HfPd3Si5 (No. 44) was studied in DFT-r2SCAN, where its volume equals 16.9 Å³ per atom.

La3Hg2Sn4 (No. 12) was studied in DFT-r2SCAN, where its formation energy equals -0.73 eV per atom.

Within OFR2, Au3AgIn3Sb2 (No. 20) is found to have a theoretical band gap of 0.00 eV.

ordered Hf0.5Ti1.5Sn (No. 156) was studied in HLE17, where its density of states within about 0.4 eV of the Fermi level equals 0.952 states/eV per atom.

In the lab, unstrained CdGeAs2 (I-42d) shows a band gap of 0.53 eV. Within SCAN0, cadmium germanium arsenide (CdGeAs2) (No. 122) (constrained to the CdGeP2 lattice) is found to have a theoretical smallest direct gap of 2.061 eV.

VMo2Si2C5 (P3m1) was studied in MS2 (remark: doubtful: it includes the strain energy of another functional's geometry), where its formation energy equals 0.33 eV per atom.

Within HSEsol+SOC, Nb3Mo3PbGe (No. 146) (under uniaxial strain of +1% in the [0001] direction) is found to have a theoretical band gap of 0.00 eV.

Within DFT-PBEsol, RuBi6O12 (No. 148) is found to have a density of states within about 0.4 eV of the Fermi level of 0.270 states/eV per atom, a spin polarisation near the Fermi level of 27.24 % and a largest spin moment on one atom of 1.015 μB.